Calculated properties

rhombohedral MoS2, biaxial ε∥ = +0.5%, (0001) plane by PBE+D3(BJ) (remark: without LO-TO splitting) → highest-frequency Γ mode without LO–TO splitting 461 cm^-1 [experiment: unstrained MoS2 (P63/mmc): highest zone-centre phonon 470 cm⁻¹ (300 K, infrared reflectivity)]
SiC in P-6m2, No. 187, [1-100] axis strained uniaxially by -1% by rev-vdW-DF2 (remark: without LO-TO splitting) → highest-frequency Γ mode without LO–TO splitting 1012 cm^-1 [experiment: unstrained SiC (3-layer polytype, F-43m): highest zone-centre phonon 795 cm⁻¹ (Raman)]
ordered W0.5Mo0.5 in Cmme, No. 67, biaxial ε∥ = +2%, (010) plane by MACE-MPA-0 (machine-learned potential) (remark: without LO-TO splitting) → highest-frequency Γ mode without LO–TO splitting 211 cm^-1
ordered Al0.25In0.5Ga0.25As in P-42m, No. 111, [001] axis strained uniaxially by +1.6% by GGA-PBEsol (remark: without LO-TO splitting) → highest-frequency Γ mode without LO–TO splitting 332 cm^-1
Nb2Mo2O11 in R-3m by SevenNet-l3i5+D3(BJ) (machine-learned potential) (remark: without LO-TO splitting) → highest-frequency Γ mode without LO–TO splitting 984 cm^-1
Sc3Y2N5 in I4/mmm, No. 139 by PET-OMAD-S (machine-learned potential) (remark: without LO-TO splitting) → highest-frequency Γ mode without LO–TO splitting 644 cm^-1
HfSSe, sheet, in-plane strain: -0.5%, biaxial by DFT-LDA (remark: without LO-TO splitting) → highest-frequency Γ mode without LO–TO splitting 318 cm^-1
Al2SeS, sheet by GGA-PBEsol (remark: without LO-TO splitting) → highest-frequency Γ mode without LO–TO splitting 475 cm^-1
rock-salt ZrN in Fm-3m, +3% biaxial strain in the (001) plane, other dimensions held by GGA-PBE (remark: without LO-TO splitting) → highest-frequency Γ mode without LO–TO splitting 465 cm^-1
zinc-blende SiGe in F-43m by PET-OMAD-S (machine-learned potential) (remark: without LO-TO splitting) → highest-frequency Γ mode without LO–TO splitting 403 cm^-1 [experiment: Si0.5Ge0.5 (diamond-type random alloy, Fd-3m): highest zone-centre phonon 490 cm⁻¹ (film, 300 K, Raman scattering)]
MoSTe in R3m, at 2 GPa by DFT-LDA (remark: without LO-TO splitting) → highest-frequency Γ mode without LO–TO splitting 429 cm^-1
CuAu-I ordered In0.5Ga0.5As in P-4m2, No. 115, at a pressure of 3 GPa by PET-MAD-S 1.6 (machine-learned potential) (remark: without LO-TO splitting) → highest-frequency Γ mode without LO–TO splitting 252 cm^-1
tetragonal perovskite PbTiO3, biaxial ε∥ = +3%, (110) plane by GGA-PBEsol (remark: without LO-TO splitting) → highest-frequency Γ mode without LO–TO splitting 692 cm^-1 [experiment: unstrained PbTiO3 (tetragonal perovskite, P4mm): highest zone-centre phonon 626.8 cm⁻¹ (ceramic, 300 K, unpolarised Raman)]
NiCo2Al2 in P3m1, No. 156 by MACE-MPA-0 (machine-learned potential) (remark: without LO-TO splitting) → highest-frequency Γ mode without LO–TO splitting 380 cm^-1
PtAg3 in Pm-3m, No. 221 by EAM (force field) (remark: without LO-TO splitting) → highest-frequency Γ mode without LO–TO splitting 193 cm^-1
CsNaGeAs2 in Ima2 by PET-OMat-S (machine-learned potential) (remark: without LO-TO splitting) → highest-frequency Γ mode without LO–TO splitting 254 cm^-1
YScAlN3 in P3m1, No. 156 by PET-MAD-S 1.6 (machine-learned potential) (remark: without LO-TO splitting) → highest-frequency Γ mode without LO–TO splitting 706 cm^-1
LaAuO2 in R-3m, No. 166, at a pressure of 10 GPa by GGA-PBEsol (remark: without LO-TO splitting) → highest-frequency Γ mode without LO–TO splitting 697 cm^-1
Pb3Hf2ZrO9 in P4/mmm by SevenNet-l3i5 (machine-learned potential) (remark: without LO-TO splitting) → highest-frequency Γ mode without LO–TO splitting 717 cm^-1
KScO2 in R-3m, No. 166, [1-100] axis strained uniaxially by -3% by DFT-LDA (remark: without LO-TO splitting) → highest-frequency Γ mode without LO–TO splitting 551 cm^-1
CdI2-type TiTe2 by PBE+D3(BJ) (remark: without LO-TO splitting) → highest-frequency Γ mode without LO–TO splitting 282 cm^-1
ZrW3N4 in C2/m, No. 12 by GGA-PBEsol (remark: without LO-TO splitting) → highest-frequency Γ mode without LO–TO splitting 646 cm^-1
MnCoNi6 in P4/mmm, No. 123 by GGA-PBEsol (remark: without LO-TO splitting) → highest-frequency Γ mode without LO–TO splitting 291 cm^-1
PdSeS in P21/c, +0.5% uniaxial strain along [001] by r2SCAN+rVV10 (remark: without LO-TO splitting) → highest-frequency Γ mode without LO–TO splitting 446 cm^-1
WC-type MoC, [0001] axis strained uniaxially by -1% by MACE-MPA-0 (machine-learned potential) (remark: without LO-TO splitting) → highest-frequency Γ mode without LO–TO splitting 509 cm^-1
IrNi3Si8 in Cmmm, No. 65 by SevenNet-0 (machine-learned potential) (remark: without LO-TO splitting) → highest-frequency Γ mode without LO–TO splitting 334 cm^-1
β-Li3N in P63/mmc, +0.75% biaxial strain in the (10-10) plane by DFT-LDA (remark: without LO-TO splitting) → highest-frequency Γ mode without LO–TO splitting 628 cm^-1
PdCoB2 in Pmn2_1, No. 31 by PET-OMat-S (machine-learned potential) (remark: without LO-TO splitting) → highest-frequency Γ mode without LO–TO splitting 685 cm^-1
KCrO2 in R-3m, No. 166 by r²SCAN (remark: not the ground state; without LO-TO splitting) → highest-frequency Γ mode without LO–TO splitting 561 cm^-1
Ti2Ga in P6_3/mmc, No. 194, at a pressure of 2.5 GPa by PET-OMat-S (machine-learned potential) (remark: without LO-TO splitting) → highest-frequency Γ mode without LO–TO splitting 297 cm^-1
CaGa2P2 in P6_3/mmc, No. 194, biaxial ε∥ = +0.8%, (0001) plane by CHGNet 0.3.0 (machine-learned potential) (remark: without LO-TO splitting) → highest-frequency Γ mode without LO–TO splitting 200 cm^-1
ordered Ga0.2Al0.8P0.8As0.2 in R3m, No. 160, at a pressure of 6 GPa by GGA-PBEsol (remark: without LO-TO splitting) → highest-frequency Γ mode without LO–TO splitting 497 cm^-1